First-principles data

Hf1 S6 Sn2 (C2/m) by PBE+D3(BJ) -> electron band mass 0.71 m_e
S3 Ti1 (P21/m) by PBE+D3(BJ) -> mean layer spacing 8.599 angstrom
Si3 Sn1 (11-20) surface (P3m1), hydrogen-terminated film, 10.0 Å thick by PBEsol -> conduction band minimum below the vacuum level 3.5 eV
Al2Ir (P4/mmm) by PBE -> DOS near EF (about ±0.4 eV) 0.322 states/eV per atom
Fe3Co2Ni (P2/m) by PBE -> magnetization M 2.1 μB/atom
Cu1 K1 S4 Y2 (Cmcm) by HSEsol -> theoretical largest spacing between adjacent energy levels near the Fermi level 1.817 eV, theoretical highest occupied to lowest unoccupied eigenvalue gap 1.817 eV
S3 Sb2 (R-3m), two-dimensional crystal, 1 monolayer by PBE+D3(BJ) -> conduction band minimum below the vacuum level 5.1 eV
Al5 As1 Sb4 (Cm) by r2SCAN -> hole effective mass mh* harmonically averaged over directions 0.222 m_e
Cd2 Hg1 S2 Se1 (P3m1) by PBE -> theoretical highest occupied to lowest unoccupied eigenvalue gap 0.091 eV
Ga1 In2 N8 Sc4 Y1 (Immm) by PET-OMAD-S+D3(BJ) (machine-learned potential) -> volume per atom 11 Å^3/atom
Ge1 Si1 Sn1 (1 0 0) surface (C2/m), hydrogen-terminated film, 12.4 Å thick by PBE -> ionization potential (IP) 4.5 eV
In2S3 (R-3c), (10-11) surface, 11.0 Å film by HSE06@PBE -> ionization potential (IP) 7.1 eV
As1 K2 Mg2 Sb1 (Imma) by PBEsol (remark: doubtful) -> mean clamped-ion dielectric constant 7.357, orientationally averaged refractive index in the long-wavelength limit 2.712
gray antimony (Sb), neutral O(i) defect, supercell size: 32 atoms by PBE -> DOS near EF (about ±0.4 eV) 0.234 states/eV per atom
Cd5 S1 Se2 Te2 (11-20) surface (R3m), 8.9 Å thin film by PW91 -> conduction band minimum below the vacuum level 4.2 eV
Al1 Sb1 (1 1 0) surface, 10.8 Å thin film by LDA -> conduction band minimum below the vacuum level 4.6 eV [measured: electron affinity = 3.6 eV ((110) face, photoelectric threshold minus the band gap)]
Ge11 Si1 (P1), neutral Si(Ge) defect (site 3 of 11), supercell size: 36 atoms by PBEsol -> mean outward NN displacement Δr around the defect -0.041 angstrom, displacement d_max of the most displaced host atom 0.042 angstrom
Ge1 O4 Si1 (1 0 0) surface (Pmn21), 5.5 Å thin film by PBE+D3(BJ) (remark: doubtful: it includes the strain energy of another functional's geometry) -> surface formation energy 1.3 J/m²
Al3 As1 Sb2 (11-20) surface (P3m1), 8.6 Å thin film by HSE06@PBE -> theoretical minimum direct band gap 1.757 eV
Cd1 H2 Sn1 Sr1 (P3m1) by RPBE (remark: doubtful) -> elastic constant C44 21.37 GPa, isotropic Poisson ratio (VRH) 0.236, longitudinal sound velocity vl (polycrystalline) 3.346 km/s, vt (polycrystal) 1.967 km/s, Debye temperature from elastic wave velocities 236.2 K
In4 S1 Se2 Te1 (Cm), two-dimensional crystal, 2L by PBE+D4 (remark: doubtful) -> conduction band minimum below the vacuum level 5.0 eV
BaSnS2 (P21/c), (010) surface, 12.0 Å film by PBEsol -> ionization potential (IP) 3.8 eV
NbWSe4 (P-6m2), Sb substituting for Nb, 1 in 4 by rVV10 -> energy of substitution 3.7 eV
Si, Sb(Si) defect, site fraction 1/54 by PBEsol -> cell parameter a 5.451 angstrom, average distance from the dopant site to its 4 nearest neighbors 2.558 angstrom, volumetric strain based on volume per atom 0.849 %